Simulation summary

Formula	Symmetry	expt.	Theory	Result
ZrLi2S3	C2/m	-	PBE	volume 18.1 Å³/atom
Sc4B3C4	Cmmm	-	r2SCAN	formation energy -0.68 eV/atom
TaLi2CsS4	Ama2	-	r²SCAN+rVV10	density 3.43 g/cm³; energy above competing phases 27 meV/atom; cohesive energy 4.50 eV/atom
YCaB8	Cmmm	-	PBE	bulk modulus 161 GPa
AlMnLiO4	Imma	-	r²SCAN+U	formation energy -2.58 eV/atom
BeFeRbAs2	P42/mmc	-	r²SCAN+rVV10	volume 21.6 Å³/atom
AuCeSb2	P4/nmm	-	r2SCAN	volume 25.6 Å³/atom
K3SeO4F	I4/mcm	-	r2SCAN	volume 16.8 Å³/atom
Mg2PO4Cl	Pna21	-	G0W0@r²SCAN	least direct gap by G0W0 from r2SCAN 8.84 eV; excess of the least direct gap over the band gap by G0W0 from r2SCAN 0.04 eV
CrPdO4	Pmn21	-	r2SCAN	density 4.89 g/cm³; cohesive energy 4.41 eV/atom
LiNaO	Pnma	-	r2SCAN	computed band gap 3.18 eV
WCs2O2F4	C2/m	-	r²SCANh	computed band gap 3.81 eV
NiNaRbAs2	Cmcm	-	r2SCAN	formation energy -0.51 eV/atom
GdPd2Au2	C2/m	-	r2SCAN	mass that the first step takes up as N2 1.0 %
Cu2Eu3P2N	R-3m	-	r²SCAN+U, with Eu²⁺ and U = 5 eV	band gap with the 4f electrons by r2SCAN+U 0.00 eV
NiDy2O4	Pbam	-	r²SCAN+U	density 8.75 g/cm³
ScAl(OH)6	P21	-	r²SCAN+rVV10	net magnetic moment 0.00 μB/atom
CdI2-type GeI2	-	cohesive energy 2.31 eV per atom (heats of formation)	r2SCAN	density 4.80 g/cm³; energy above competing phases -15 meV/atom; cohesive energy 2.44 eV/atom
ZnHg3La2	P6/mmm	-	r2SCAN	net magnetic moment 0.05 μB/atom
Ta3InO9	P-1	-	r2SCAN	computed least direct gap 3.77 eV; computed band gap with spin-orbit coupling 3.72 eV
CaMgCoH5	P4/nmm	-	r2SCAN	formation energy -0.42 eV/atom
wurtsalt ZrZnN2	P3m1	-	r2SCAN	volume 12.3 Å³/atom
Ca2FeMoO6	R3	-	r2SCAN	formation energy -2.56 eV/atom
AlAuHf	F-43m	-	r2SCAN	shear modulus 66 GPa; Young's modulus 171 GPa
cobalt blue (Al2CoO4)	-	highest zone-centre phonon 751 cm⁻¹ (powder, Raman)	harmonic phonons (r²SCAN+U, with PBE+U's Born charges)	lowest optical phonon at Γ (negative if imaginary) by r2SCAN+U 205 cm⁻¹; highest phonon at Γ without the LO shift by r2SCAN+U 785 cm⁻¹; lowest phonon among the waves that double the cell (negative if imaginary) by r2SCAN+U 120 cm⁻¹; most imaginary phonon (negative, or 0 if there is none) by r2SCAN+U 0 cm⁻¹; top of the phonon spectrum by r2SCAN+U 814 cm⁻¹; mean phonon frequency by r2SCAN+U 451 cm⁻¹
MgNi3O4	Pm-3m	-	r²SCAN+U	net magnetic moment 0.00 μB/atom
PdY2BaO5	P4/mbm	-	r2SCAN	net magnetic moment 0.00 μB/atom
RhPdBi4	Cm	-	r2SCAN	formation energy -0.17 eV/atom
AuAgBr4	C2/c	-	rev-vdW-DF2	volume 27.7 Å³/atom
KOH	Cmc21	KOH (monoclinic, P21/m): formation enthalpy -424.7 kJ/mol (298.15 K)	r²SCAN+rVV10	formation energy -1.48 eV/atom
AlMg2RbSe4	Ama2	-	HSEsol	formation energy -1.29 eV/atom
LiNbO3	C2/m	LiNbO3 (R3c): smallest direct gap 3.9 eV (single crystal, 298 K, direct transition)	HSE06	computed least direct gap 4.35 eV